PBE0@PBE run on elpasolite cesium lithium lanthanum bromide (remark: doubtful: the result may have an error that comes from the set-up or the analysis) finished: calculated band gap = 8.1 eV
SCAN run on orthorhombic FePd3 [Pmmm, #47] finished: calculated band gap = 0.0 eV [experimental value: FePd3 (Pm-3m): band gap = 0 eV (a metal, no gap)]
HSE06@PBE run on Na2TeO3 [Pma2], +1.5% uniaxial strain along [100] finished: calculated band gap = 3.6 eV
r²SCAN run on trigonal CdZn2O3 [P3m1, #156], on the lattice of MgZn2O3 finished: calculated band gap = 0.0 eV
HSE06@PBE run on h-BN [P63/mmc], at 2 GPa finished: calculated band gap = 4.5 eV [experimental value: BN (hexagonal, P63/mmc) at ambient pressure: band gap = 6.0 eV]
LDA (VWN) run on SrHfBi2Sb4 [P4/mmm], at 2 GPa finished: calculated band gap = 0.0 eV
LDA run on orthorhombic GeSi11 [Pmm2, #25] finished: calculated band gap = 0.6 eV
LAK run on trigonal lanthanum scandate [P3m1, #156] finished: calculated band gap = 4.1 eV [experimental value: LaScO3 (Pnma): band gap = 6.0 eV (onset of optical conductivity)]
PBE run on orthorhombic CrVO4 [Cmcm], -0.5% uniaxial strain along [001] finished: calculated band gap = 0.6 eV [experimental value: CrVO4 (Cmcm): optical gap = 2.62 eV (from a Tauc plot for direct transitions, at room temperature, by optical absorption, on a pressed polycrystalline pellet)]
HSE06@PBE run on orthorhombic germanium monosulfide [Pnma, #62] finished: calculated band gap = 1.9 eV [experimental value: band gap = 1.65 eV (orthorhombic, direct)]
PBEsol run on VMoN2 [P3m1], -1.5% biaxial strain in the (0001) plane finished: calculated band gap = 0.0 eV
AM05 run on monoclinic Ti2SiGe [C2/m, #12], +3.6% shear strain between [001] and [010] finished: calculated band gap = 0.0 eV
PBEsol run on tetragonal Pb3SnSeTe3 [P4/mmm, #123], +1% uniaxial strain along [110], other dimensions held finished: calculated band gap = 0.0 eV
GFN1-xTB (tight binding) run on SnSi3C6 [R3m], on the lattice of GeSi3C6 finished: calculated band gap = 0.0 eV
PBEsol run on orthorhombic NbVO4 [Cmmm, #65], +2.25% biaxial strain in the (001) plane, other dimensions held (remark: not the ground state) finished: calculated band gap = 0.0 eV
LDA run on marcasite-type OsP2 [Pnnm], +2% uniaxial strain along [100], other dimensions held finished: calculated band gap = 0.7 eV [experimental value: unstrained OsP2 (Pnnm): optical gap = 1.2 eV (ceramic, 298 K, approximate, sintered sample, diffuse reflectance)]
HSE06@PBE run on In2SbAsSe3Te3, nanosheet finished: calculated band gap = 0.9 eV
PBE run on monoclinic Ag7CuNi4Sn4 [Pm, #6], +2% biaxial strain in the (010) plane, other dimensions held finished: calculated band gap = 0.0 eV
PW91 run on rhombohedral AgAl [R-3m, #166], +2.4% uniaxial strain along [0001], other dimensions held finished: calculated band gap = 0.0 eV
PBE0@PBE run on cubic BaSr3F8 [Pm-3m, #221] finished: calculated band gap = 9.3 eV
RPBE+D3 run on rhombohedral K4BePAs [R3m, #160] finished: calculated band gap = 1.2 eV
r²SCAN run on orthorhombic Ta6VC7 [Immm, #71] finished: calculated band gap = 0.0 eV
PBE0 run on MgZnO2 [C2/m], +3% uniaxial strain along [010] finished: calculated band gap = 4.4 eV [experimental value: Mg0.5Zn0.5O (alloy): band gap = 4.5 eV (film, metastable solid solution)]
revPBE run on Fe2TiO5 [Cmc21] finished: calculated band gap = 0.6 eV [experimental value: Fe2TiO5 (Cmcm): band gap = 2.1 eV]